Compound	Symmetry	Case	Functional	Result	experiment
Sr5Cu2O8	I4/mmm	Ba substituting for Sr (site 2 of 2), 1 in 15	HSE06	unit cell dimension a 8.094 Å; cell length c 6.551 Å; ⟨d_NN⟩ (dopant site, 8-fold coordination) 2.702 Å; change in average atomic volume 1.246 %	-
Sn2BiSb3Te8	R3m	Si substituting for Sb (site 1 of 3), 16.7% Si	r2SCAN+rVV10	unit cell dimension a 4.305 Å; cell length c 84.06 Å; ⟨d_NN⟩ (dopant site, 6-fold coordination) 2.970 Å; change in average atomic volume -2.376 %	-
δ′-Ti2N	-	germanium replacing titanium, 1 of 20 replaced	r2SCAN	unit cell dimension a 4.134 Å; cell length c 8.899 Å; ⟨d_NN⟩ (dopant site, 3-fold coordination) 2.436 Å; change in average atomic volume 0.796 %	-
Ta5Nb5C2N3	P3m1	tungsten replacing tantalum (site 1 of 5), 20% W substitution	r2SCAN	unit cell dimension a 3.111 Å; cell length c 24.25 Å; ⟨d_NN⟩ (dopant site, 3-fold coordination) 2.134 Å; change in average atomic volume -1.051 %	-
NbVO5	Pnma	zirconium replacing niobium, 1 of 4 replaced	r2SCAN	unit cell dimension a 11.99 Å; unit-cell parameter b 5.599 Å; cell length c 7.044 Å; ⟨d_NN⟩ (dopant site, 6-fold coordination) 2.076 Å; change in average atomic volume 2.406 %	-
SrLaPd2As2	P-3m1	Ba substituting for Sr, 1 in 4	r2SCAN	unit cell dimension a 4.356 Å; cell length c 8.548 Å; ⟨d_NN⟩ (dopant site, 12-fold coordination) 3.386 Å; change in average atomic volume 1.406 %	-
ZrMo2ReS8	Pmm2	-	r2SCAN+D3(BJ)	unit cell dimension a 3.277 Å; unit-cell parameter b 12.01 Å; cell length c 5.672 Å	-
Sc2BiTe	R-3m	-	r2SCAN	unit cell dimension a 4.213 Å; cell length c 20.63 Å	-
Cu2TiTe3	-	I substituting for Te (next to 3 Cu and 2 Ti) in a sheet, 16.7% I	r2SCAN	unit cell dimension a 3.901 Å; unit-cell parameter b 11.26 Å; thickness t measured between outermost atomic centres 3.788 Å; ⟨d_NN⟩ (dopant site, 5-fold coordination) 2.852 Å; relative change in area per atom 1.081 %	-
MnFe3Co	Cmmm	-	PBEsol	unit cell dimension a 3.944 Å; unit-cell parameter b 19.82 Å; cell length c 2.775 Å; ρ_calc 8.617 g/cm3; average nearest-neighbour interatomic distance 2.410 Å; shortest interatomic distance 2.409 Å	-
Y3WO7	C2221	S substituting for O (site 2 of 5), 1 in 28	r2SCAN	unit cell dimension a 7.362 Å; unit-cell parameter b 10.57 Å; cell length c 7.481 Å; ⟨d_NN⟩ (dopant site, 2-fold coordination) 2.363 Å; change in average atomic volume -0.141 %	-
AuCuZn2	Pmmn	-	r2SCAN	unit cell dimension a 4.414 Å; unit-cell parameter b 5.598 Å; cell length c 4.564 Å	-
wurtz-stannite Li2CdGeO4	-	bismuth replacing germanium, 1 of 4 replaced	r2SCAN	unit cell dimension a 6.748 Å; unit-cell parameter b 5.531 Å; cell length c 5.206 Å; ⟨d_NN⟩ (dopant site, 4-fold coordination) 2.102 Å; change in average atomic volume 4.343 %	-
YSc6InN8	C2/m	oxygen replacing nitrogen (next to 4 Sc and 2 Y), 1 of 16 replaced	r2SCAN	unit cell dimension a 10.24 Å; unit-cell parameter b 4.569 Å; cell length c 9.121 Å; ⟨d_NN⟩ (dopant site, 6-fold coordination) 2.341 Å; change in average atomic volume -0.364 %	-
TiNb3S6	P6322	-	PBEsol	unit cell dimension a 5.714 Å; cell length c 12.33 Å	a = 5.743, c = 12.416 Å (single crystal, single-crystal X-ray diffraction)
Sn2Pt2S3Se5	P3m1	indium replacing platinum (next to 6 Se), 1 of 6 replaced	rVV10	unit cell dimension a 3.821 Å; cell length c 22.25 Å; ⟨d_NN⟩ (dopant site, 6-fold coordination) 2.766 Å; change in average atomic volume 1.581 %	-
Li2O	P42/mnm	-	HSE06	unit cell dimension a 4.271 Å; cell length c 3.052 Å; ρ_calc 1.783 g/cm3; average nearest-neighbour interatomic distance 1.886 Å; shortest interatomic distance 1.886 Å	Li2O (Fm-3m): density 2013 kg/m³ (298 K)
Ti7Bi	I4/mmm	-	r2SCAN	unit cell dimension a 4.075 Å; cell length c 17.47 Å	-
Ni5Ga6	C2/m	-	r2SCAN	unit cell dimension a 7.070 Å; unit-cell parameter b 11.91 Å; cell length c 3.999 Å	-
BiS2	C2/m	iodine replacing sulfur (site 4 of 4), 1 of 24 replaced	r2SCAN+D3(BJ)	unit cell dimension a 16.00 Å; unit-cell parameter b 4.039 Å; cell length c 11.47 Å; average distance from the dopant site to its nearest neighbor 2.883 Å; change in average atomic volume 2.762 %	-
MoV3Se8	Pm	-	r2SCAN+rVV10	unit cell dimension a 5.784 Å; unit-cell parameter b 3.323 Å; cell length c 12.89 Å	-
Pd5Al3	Pbam	-	r2SCAN	unit cell dimension a 5.377 Å; unit-cell parameter b 10.51 Å; cell length c 4.046 Å	a = 5.35, b = 10.41, c = 4.03 Å (diffraction, on the paper's own axes)
HfNiCuIn	P-3m1	Sc substituting for Hf, 1 in 8	r2SCAN	unit cell dimension a 4.317 Å; cell length c 7.974 Å; ⟨d_NN⟩ (dopant site, 14-fold coordination) 2.962 Å; change in average atomic volume 0.233 %	-
MgTiRh4Zn2	P4/mmm	Ga substituting for Zn (site 1 of 2), 1 in 8	r2SCAN	unit cell dimension a 4.270 Å; cell length c 6.082 Å; ⟨d_NN⟩ (dopant site, 8-fold coordination) 2.591 Å; change in average atomic volume 0.034 %	-